crystal & space group & case & functional & remark & result & experimental value \\
\hline
Na2SrSnTe4 & I-42m & - & LDA & - & calculated energy gap 0.36 eV & - \\
tetragonal InLuOSe₂ & P4/nmm & at the lattice parameters of LaInOSe₂ & r2SCAN & - & calculated energy gap 1.00 eV & - \\
orthorhombic GeSc & Pnma & - & HSE06 & - & DOS within ~0.2 eV of E_F 0.350 states/eV per atom & - \\
Mg2Au3Sb & P-3m1 & - & PBEsol & - & ρ_0 × λ (∥ c) 11.55 10⁻¹⁶ Ω m² & - \\
trigonal Al₃Y₂Zn & P3m1 & - & r²SCAN+SOC & - & formation energy from the elements -0.55 eV atom⁻¹ & - \\
orthorhombic Hf₂NZr & Immm & - & r2SCAN & without LO-TO splitting & highest phonon wavenumber at q = 0 (without LO–TO splitting) 553 cm^-1 & - \\
tetragonal ordered Hf₀.₂₅Zr₀.₇₅WN & I4mm & - & OFR2 & - & formation energy from the elements -1.26 eV atom⁻¹ & - \\
tetragonal ordered Sr₀.₂₅Ca₀.₇₅S & P4/mmm & -1.5% axial strain in the [110] direction & vdW-DF2 & without LO-TO splitting & highest phonon wavenumber at q = 0 (without LO–TO splitting) 275 cm^-1 & - \\
orthorhombic Al₂GaN₃ & Imm2 & under 6 GPa & r2SCAN & - & atomic volume 10.4 Å³/atom & - \\
ZrNbTiN3 & P-3m1 & - & SevenNet-l3i5 (machine-learned potential) & - & atomic volume 10.9 Å³/atom & - \\
trigonal ordered AlP₀.₅As₀.₅ & P3m1 & under 0.5 GPa & DD-PBE0 & - & calculated energy gap 2.32 eV & - \\
rhombohedral GeSb₂Te₄ & R3m & -1% biaxial strain parallel to (0001) & r²SCAN+rVV10 & without LO-TO splitting & highest phonon wavenumber at q = 0 (without LO–TO splitting) 191 cm^-1 & GeSb2Te4 (alloy, R-3m): highest zone-centre phonon 172.5 cm⁻¹ (film, Raman scattering at 633 nm) \\
tetragonal Hg₂In₂Sr & I4/mmm & - & PBEsol & - & lowest zone-center optical phonon frequency (negative if imaginary) 33.89 cm^-1 & - \\
SrZnO2 & R-3m & - & PET-OMat-S (machine-learned potential) & - & atomic volume 13.5 Å³/atom & SrZnO2 (Pnma): volume 13.90 Å³/atom (diffraction) \\
orthorhombic Fe₃Hf₂Ru₃Sn₃Ti & Imm2 & at the lattice parameters of Hf₂TiRu₃Fe₃Ge₃ & HSE06 & - & calculated energy gap 1.18 eV & - \\
monoclinic PdPt & C2/m & - & PBEsol & - & lowest zone-center optical phonon frequency (negative if imaginary) 100.3 cm^-1 & - \\